DFT results

## Zn$_3$HgCdO$_5$ [R3m, rhombohedral]
DFT (r2SCAN) results
calculated band gap: 0.00 eV

## BiNiO$_3$ (bismuth nickel oxide) [R3c, rhombohedral], uniaxially strained by +2% along [0001], zero transverse strain
DFT (r2SCAN) results
calculated band gap: 0.00 eV
measured: unstrained BiNiO3 (triclinic distorted perovskite, P-1): band gap = 1.1 eV (powder, soft X-ray emission and absorption)